Task: estimate the LDA result for K4Ta3NbO12 (space group R-3m) (compare: mixture).
Answer: V_LDA 14.32 Å³ per atom and LDA formation energy -2.915 eV atom⁻¹

Q: What does LDA give for LiAlC (space group Pnma) (compare: mixture)?
A: The V_LDA is 9.65 Å³ per atom and the LDA formation energy is -0.213 eV atom⁻¹.

Task: estimate the LDA result for Na₂LiScO₂(N₃)₂ (space group C2/m) (compare: mixture).
Answer: V_LDA 10.79 Å³ per atom and LDA formation energy -1.286 eV atom⁻¹

Task: estimate the LDA result for MnHf₃N₃ (space group P4/mmm) (compare: mixture).
Answer: V_LDA 11.27 Å³ per atom, LDA formation energy -1.795 eV atom⁻¹ and maximum local magnetic moment (LDA) 0.54 μB

Q: What does LDA give for CrB3P5 (space group P3m1) (compare: mixture)?
A: The V_LDA is 12.14 Å³ per atom and the LDA formation energy is -0.440 eV atom⁻¹.

Q: What does LDA give for NaVWO6 (space group P3) (compare: mixture)?
A: The V_LDA is 11.78 Å³ per atom and the LDA formation energy is -2.472 eV atom⁻¹.

Q: What does LDA give for CuNiO(PO₄) (space group C2/m) (compare: mixture)?
A: The V_LDA is 10.51 Å³ per atom, the LDA formation energy is -1.571 eV atom⁻¹ and the maximum local magnetic moment (LDA) is 0.75 μB.

Task: estimate the LDA result for KCN (space group R3m) (compare: mixture).
Answer: V_LDA 17.14 Å³ per atom and LDA formation energy -0.242 eV atom⁻¹
Experiment gives KCN (Fm-3m) a formation enthalpy of -113 kJ/mol, or -0.39 eV/atom (298 K).

Q: What does LDA give for ordered Sn₀.₆Ge₀.₄O₂ (space group P2₁/c) (compare: mixture)?
A: The V_LDA is 10.56 Å³ per atom and the LDA formation energy is -1.947 eV atom⁻¹.

Task: estimate the LDA result for AcPtAl (space group P2₁3) (compare: elements).
Answer: V_LDA 24.42 Å³ per atom and LDA formation energy -0.986 eV atom⁻¹

Task: estimate the LDA result for OsGe₄P₄ (space group P1) (compare: mixture).
Answer: V_LDA 17.63 Å³ per atom and LDA formation energy -0.216 eV atom⁻¹

Task: estimate the LDA result for YZr₃Si₄ (space group Pmma) (compare: mixture).
Answer: V_LDA 17.74 Å³ per atom and LDA formation energy -0.970 eV atom⁻¹

Q: What does LDA give for CaSi(OH)₆ (space group R3) (compare: mixture)?
A: The V_LDA is 7.61 Å³ per atom and the LDA formation energy is -1.978 eV atom⁻¹.

Task: estimate the LDA result for Al5C3N (space group P63mc) (compare: mixture).
Answer: V_LDA 11.04 Å³ per atom and LDA formation energy -0.436 eV atom⁻¹
As measured, Al5C3N (P63mc) has a volume of 11.22 Å³/atom (diffraction).

Task: estimate the LDA result for Heusler ScNi₂Ga (compare: mixture).
Answer: V_LDA 12.76 Å³ per atom and LDA formation energy -0.629 eV atom⁻¹
Experiment gives it a volume of 13.67 Å³/atom (diffraction).

Task: estimate the LDA result for TaCoGe (space group Pnma) (compare: structure).
Answer: V_LDA 13.31 Å³ per atom and LDA formation energy -0.527 eV atom⁻¹

Task: estimate the LDA result for LiAl(CO₃)₂ (space group R3̄) (compare: mixture).
Answer: V_LDA 8.26 Å³ per atom and LDA formation energy -2.272 eV atom⁻¹

Q: What does LDA give for NaSbO3 (space group R-3c) (compare: structure)?
A: The V_LDA is 11.20 Å³ per atom and the LDA formation energy is -1.830 eV atom⁻¹.
Experiment gives NaSbO3 (R-3) a volume of 12.92 Å³/atom (diffraction).

Q: What does LDA give for CaPt(CN)2 (space group Amm2) (compare: mixture)?
A: The V_LDA is 15.96 Å³ per atom and the LDA formation energy is -0.368 eV atom⁻¹.